Simulation summary

optB86b-vdW run on monoclinic zirconium tetrabromide (P2/c, monoclinic), +1.5% biaxial strain in the (001) plane (remark: doubtful) finished: hole conductivity effective mass (directional harmonic mean) = 1.216 m0
GW (G₀W₀@LDA) run on trigonal ordered Ga0.5Al0.5N (P3m1, trigonal) finished: calculated E_gap = 4.12 eV
DFT (PBE) run on trigonal VWC (P3m1, trigonal) finished: density = 11.57 g/cm³, mean NN distance = 2.065 Å, a-axis lattice constant = 2.986 Å, lattice parameter c = 4.589 Å, mean bond length between the V site and its 3 nearest neighbours = 2.038 Å
DFT (PBEsol) run on monoclinic TiSnSi2O8 (C2, monoclinic) (remark: doubtful: the cells may differ in a second way, such as a distortion that only some of them made, so their differences needn't come from the stated change) finished: volume per atom = 18.8 Å³ per atom
SCAN run on V3PdCu3Zn (P4mm) (remark: doubtful: it includes the strain energy of another functional's geometry) finished: E_form = -0.07 eV/atom
DFT-LDA run on trigonal ordered InSe0.5S0.5 (P-3m1, trigonal) finished: B_0 = 32 GPa
r²SCAN+rVV10 run on wurtzite GaN (P63mc) finished: volume per atom = 11.4 Å³ per atom [experiment: volume 11.52 Å³/atom (diffraction)]
PET-OMat-S (machine-learned potential) run on tetragonal Pb2FeNbO6 (P4/mmm, tetragonal), +1.5% biaxial strain in the (100) plane, other dimensions held finished: strain energy = 6.401 meV/atom, avg. in-plane stress (+ = tension) = 4.918 GPa
DFT (PBE) run on B2 TiRh (Pm-3m) finished: E_form = -0.72 eV/atom [experiment: TiRh (phase not stated): formation enthalpy -143 kJ/mol (calorimetry at 1400 K, high-temperature mixing calorimetry)]
DFT (PBE) run on orthorhombic tantala (Pmmn, orthorhombic), -2.25% biaxial strain in the (100) plane, other dimensions held finished: m_e* = 0.40 m0
HSE06+D3(BJ) run on Bi2Sb2SeTe5, sheet finished: calculated smallest valence-to-conduction band gap at the same k-point = 1.343 eV
MACE-MPA-0 (machine-learned potential) run on germanium-I finished: B_0 = 74 GPa [experiment: bulk modulus 77.2 GPa (diamond, 298 K)]
DFT (PBEsol) run on monoclinic Mg2Zn3CdO6 (Cm, monoclinic), +1.5% uniaxial strain along [010] finished: a-axis lattice constant = 11.99 Å, cell length b = 3.351 Å, lattice parameter c = 7.766 Å, density = 4.988 g/cm³, mean NN distance = 1.989 Å, minimum first-shell distance around Cd = 2.161 Å
rev-vdW-DF2 run on hexagonal WCrSe4 (P-6m2, hexagonal), +3% shear strain between [1-100] and [0001] finished: strain energy = 0.857 meV/atom, shear stress component = 0.450 GPa
RPBE run on cubic Ni4TiSiO8 (F-43m, cubic) finished: hole conductivity effective mass (directional harmonic mean) = 1.619 m0, maximum site-projected spin moment = 1.522 Bohr magnetons
SCAN run on tetragonal RuFe2Pd (P4/mmm, tetragonal) (remark: not the ground state) finished: DOS near E_F (about ±0.2 eV) = 1.070 states/eV per atom, average Fermi velocity = 2.484 10⁵ m/s, spin polarization near E_F = -46.83 %, maximum site-projected spin moment = 3.295 Bohr magnetons
GLLB-SC run on monoclinic hafnia (P2_1/c, monoclinic), at 7.5 GPa finished: hole conductivity effective mass (directional harmonic mean) = 1.595 m0
HSE06@PBE run on orthorhombic ordered Ge0.25Si0.75 (Pmn2_1, orthorhombic) finished: calculated smallest valence-to-conduction band gap at the same k-point = 1.204 eV
SevenNet-0 (machine-learned potential) run on hexagonal Ni2PBr (P-6m2, hexagonal) (remark: without LO-TO splitting) finished: top zone-centre optical mode = 333 cm^-1
HSE06 hybrid DFT run on stannite-type CZTSe, -1.6% biaxial strain in the (001) plane finished: calculated smallest valence-to-conduction band gap at the same k-point = 0.623 eV [experiment: unstrained Cu2ZnSnSe4 (I-4): band gap 1.0 eV (direct)]
DFT (PBE) run on hexagonal GaTaC2 (P6_3mc, hexagonal) finished: wavenumber of the lowest-lying optical phonon at the Brillouin zone centre (negative if imaginary) = 56.13 cm^-1
DFT (PBEsol) run on magnesium scandium sulfide thiospinel, started as I-42d finished: wavenumber of the lowest-lying optical phonon at the Brillouin zone centre (negative if imaginary) = 85.47 cm^-1
DFT (PBEsol) run on WReS4, sheet, +1% uniaxial strain along a shortest lattice vector finished: DOS near E_F (about ±0.2 eV) = 0.522 states/eV per atom, strain energy = 0.786 meV/atom, in-plane uniaxial stress (+ tensile, − compressive) = 0.857 N/m
HSE06 hybrid DFT run on tetragonal ordered Zr0.5Ti0.5O2 (I-4m2, tetragonal), -3% biaxial strain in the (001) plane finished: calculated smallest valence-to-conduction band gap at the same k-point = 4.285 eV [experiment: unstrained Zr0.5Ti0.5O2 (alloy, Pbcn): band gap 3.65 eV (diffuse reflectance at room temperature)]